Calculated properties

Formula  Space group  Case  Functional  Computed band gap [eV]  expt.
zinc-blende BP  F-43m  (110) surface, 6.4 Å film  SCAN  0.9  bulk BP (F-43m): band gap = 2.0 eV (300 K)
Sn2SiGe3 (010)  Cm  H-capped slab of thickness 8.4 Å  DFT-HSE06  1.7  -
rock-salt RbCl  Fm-3m  -  HSE06@PBE  6.3  band gap = 8.2 eV (rocksalt, 80 K, direct, Γ15(3/2)-Γ1 interband threshold, optical absorption)
InGaAlP3 (010)  Cm  t_film = 4.0 Å  PBE0@PBE  3.5  -